[optPBE-vdW] MgCdSTe (#156), -0.5% uniaxial strain parallel to [0001]: atomic volume = 30.0 Å^3/atom
[r2SCAN+SOC] TiGaSi (Cmcm), -1.2% biaxial strain in the (001) plane: atomic volume = 14.7 Å^3/atom
[PET-OMat-S (machine-learned potential)] Cu2ZnIn2Se4S (Cm): atomic volume = 24.2 Å^3/atom
[HISS] Y6Zn3AlGa2 (#71), +1.2% uniaxial strain parallel to [001]: atomic volume = 23.1 Å^3/atom
[r2SCAN+D3(BJ)-ATM] LaRu2GeP (I4mm), +2% biaxial strain in the (001) plane: atomic volume = 18.1 Å^3/atom
[PET-OMAD-S (machine-learned potential)] GaAlS2Se (#8): atomic volume = 22.4 Å^3/atom
[DFT-LDA] MgThI6 (#162): atomic volume = 39.3 Å^3/atom
[DFT-LDA] YSc2C2 (#164): atomic volume = 17.1 Å^3/atom
[HISS] ZnPbSb2 (#122): atomic volume = 32.4 Å^3/atom
[DFT (PBEsol)] AuGaTe2 (I-42d): atomic volume = 29.5 Å^3/atom
[DFT (r2SCAN)] Mn2GeTe4 (#121) (remark: doubtful: it relaxed to a cell whose proportions differ from the given one's by over 8%): atomic volume = 33.2 Å^3/atom
[DFT (r2SCAN)] RbB2NbO6 (#148): atomic volume = 13.2 Å^3/atom; vs lab value: RbB2NbO6 (Pc): volume = 13.71 Å³/atom (diffraction)